First-principles data

formula & space group & system & theory & cell volume per atom [Å^3/atom] & measured \\
\hline
Hf$_3$SnO$_8$ & I-42m & - & GGA-PBE & 11 & - \\
ZrTiS$_4$ & P-4m2 & - & GGA-PBE & 20 & - \\
FePt3Ni2 & Pmmm & - & EAM (force field) & 13 & - \\
zirconium titanate & P-4m2 & at 8 GPa & GGA-PBEsol & 10 & - \\
InSc$_2$AlO$_6$ & R3 & +1% biaxial strain in the (0001) plane & DFT-LDA & 11 & - \\
Sn$_3$Si$_7$ & R3m & - & GGA-PBEsol & 24 & - \\
Cs$_2$ClBr & P4/mmm & - & GGA-PBE & 40 & - \\
CrMoN$_2$ & P4/mmm & - & MACE-MPA-0 (machine-learned potential) & 10 & - \\
Ni$_2$PtPd & Pmmm & - & MACE-MPA-0 (machine-learned potential) & 13 & - \\
WMoSe$_3$Te & P3m1 & -2.4% uniaxial strain along [0001] & PET-OMAD-S+D3(BJ) (machine-learned potential) & 19 & - \\
TiNbSi$_2$ & Immm & - & PET-MAD-S 1.6 (machine-learned potential) & 15 & - \\
MgCdW$_2$O$_6$ & Pmn2$_1$ & -3.6% biaxial strain in the (010) plane & GGA-PBEsol & 10 & - \\
niobium dioxide & C2/m & +2.25% biaxial strain in the (001) plane & WC & 14 & unstrained NbO2 (I41/a): volume 11.68 Å³/atom (diffraction) \\
TaSSe & P-6m2 & - & PBE+D3(BJ) & 20 & - \\
CaZn2Cu3 & Cmmm & - & r2SCAN meta-GGA & 16 & - \\
SrY2Si2 & P4mm & -1% uniaxial strain along [001] & GGA-PBE & 37 & - \\
AuAlI$_4$ & C2/m & at 3 GPa & PET-MAD-S 1.6+D3(BJ) (machine-learned potential) & 30 & - \\
Ni2GeSi & Pmc21 & - & WC & 13 & - \\
CoNiGeSi & P2$_1$/m & - & GGA-PBE & 13 & - \\
MgCdF$_4$ & Cmmm & - & SevenNet-l3i5 (machine-learned potential) & 14 & - \\
TiMoC2 & R-3m & at 9 GPa & GGA-PBE & 10 & - \\
AlB$_5$N$_6$ & Amm2 & - & optB88-vdW & 10 & - \\
LaYTaNbO$_8$ & P2 & - & r2SCAN meta-GGA & 13 & - \\
AgMgAuSn & F-43m & at 3 GPa & SevenNet-0 (machine-learned potential) & 19 & - \\